Crystal  Symmetry  System  Theory  Remark  Highest zone-center phonon frequency [cm-1]  measured
InVO<sub>4</sub>-V  -  biaxially strained by +0.75% in the (100) plane  DFT (PBEsol)  without LO-TO splitting  801  unstrained InVO4 (Cmcm): highest zone-centre phonon 918 cm⁻¹ (Raman)
RbCaSbCl<sub>6</sub>  P312  -  hybrid DFT (HSE06)  without LO-TO splitting  251  -
TaRuAl  Cmcm  -  DFT (PBEsol)  without LO-TO splitting  480  -
HfZrMoGa  P4mm  -  SevenNet-0 (machine-learned potential)  without LO-TO splitting  171  -
LaFeGe3  I4mm  -1.5% biaxial strain in the (001) plane  hybrid DFT (HSE06)  without LO-TO splitting  323  -
chalcopyrite MgSnAs<sub>2</sub>  -  -  DFT (r2SCAN)  without LO-TO splitting  289  -
Ti<sub>3</sub>Sn  Pm-3m  biaxially strained by +1.6% in the (001) plane  hybrid DFT (HSE06)  without LO-TO splitting  270  -
Ir<sub>4</sub>Ga<sub>3</sub>Ge  P4/mmm  -  PET-OMat-S (machine-learned potential)  without LO-TO splitting  254  -
SiO<sub>2</sub>  Pna2<sub>1</sub>  -  DFT (r2SCAN)  without LO-TO splitting  1202  SiO2 (rutile (stishovite), P42/mnm): highest zone-centre phonon 967 cm⁻¹ (Raman scattering)
GeBiO<sub>2</sub>I  I4mm  -  MACE-MPA-0 (machine-learned potential)  without LO-TO splitting  387  -
BeAg2SnTe3Se  P1  -  DFT (r2SCAN)  without LO-TO splitting  452  -
ZrPtNi<sub>4</sub>  F-43m  at 7.5 GPa  DFT (PBEsol)  without LO-TO splitting  411  -
Bi4Sb2S3  P-3m1  -  PET-OMat-S+D3(BJ) (machine-learned potential)  without LO-TO splitting  217  -
Sn4SSeTe2  #25  -  DFT (PBEsol)  without LO-TO splitting  160  -
ScAl<sub>3</sub>Si<sub>2</sub>O<sub>10</sub>  Pnn2  -  DFT (PBEsol)  without LO-TO splitting  1036  -
La<sub>3</sub>YIn<sub>2</sub>Se<sub>3</sub>S<sub>3</sub>  Cm  -  DFT (r2SCAN)  without LO-TO splitting  231  -